{"formula": "GeI2", "sg": "R-3m", "lab value": "GeI2 (P-6m2): volume = 32.94 Å³/atom (diffraction)", "xc": "rev-vdW-DF2", "volume [Å³/atom]": 35.8}